ullmannite-type IrSbSe (P2₁3) by r²SCAN with spin-orbit coupling → r2SCAN+SOC band gap 1.40 eV
O₂SrZn (Pnma) by r2SCAN meta-GGA → magnetic moment 0.00 μ_B/atom
NaAuIn2 (Cmcm) by r2SCAN meta-GGA → elastic shear modulus 22 GPa, E 59 GPa
Cd₃Gd (P6₃/mmc), (0001) facet by r2SCAN meta-GGA → specific surface energy 0.83 J/m^2
SrAlTaO5 (C2/c) by G0W0 with spin-orbit coupling → calculated E_gap 6.25 eV
stetindite (CeO₄Si) by r2SCAN meta-GGA → bulk modulus B_0 168 GPa; vs experiment: bulk modulus = 171 GPa (zircon, powder, 300 K, high-pressure synchrotron XRD)
AuGeTe (P3̄m1), (101̄1) facet by r²SCAN+D4 (remark: perhaps lowered by a distortion) → specific surface energy 0.12 J/m^2
Al₂O₅Sn (Cmcm), Ni_{Al} by the study of a defect (r²SCAN, against HSE06's band edges) → mid-gap defect formation energy in the most favourable chemical-potential limit 0.87 eV
CuIn₅S₈ (P4̄2m) by HSE06 hybrid DFT → calculated E_gap 1.54 eV; vs experiment: CuIn5S8 (alloy, Fd-3m): band gap = 1.35 eV (0 K, intrinsic resistivity and Hall effect)
BeHf₄O₃₂Sr₂₃ (Cm) by r²SCAN0, of the electrons alone, at long wavelengths → refractive index n 1.749, Δn 0.010
MnP-type IrSi by r2SCAN meta-GGA → current spin polarisation (positive for majority spin) 0.00 %, minimum directional plasma frequency 1.84 eV, maximum plasma frequency over all directions 5.66 eV, electron mean free path–resistivity product λρ_0 17.1 10⁻¹⁶ Ω m², ρλ figure of merit along the optimum axis 8.2 10⁻¹⁶ Ω m², ρλ along the worst axis 67.6 10⁻¹⁶ Ω m²
Bi₂Pb₂Se₅ (Pnma) by HSE06 hybrid DFT → calculated E_gap 0.97 eV
Ba3SrSb2O9 (P-1), (-111) surface by r2SCAN meta-GGA (remark: perhaps lowered by a distortion) → specific surface energy 1.07 J/m^2
Cl₆GdNa₂Tl (P2₁), (110) facet by r2SCAN meta-GGA → specific surface energy 0.20 J/m^2
B82-Zr2Al (P63/mmc) by r²SCAN+rVV10 → mass density 5.68 g/cm³, energy relative to competing phases 12 meV atom⁻¹, E_coh 5.63 eV/atom, DOS at the Fermi level 0.84 per eV per atom; vs experiment: Zr2Al (phase not stated): density = 5.654 g/cm³ (X-ray density)
AlGeTe (R3̄m) by r²SCAN+D4 → magnetic moment 0.00 μ_B/atom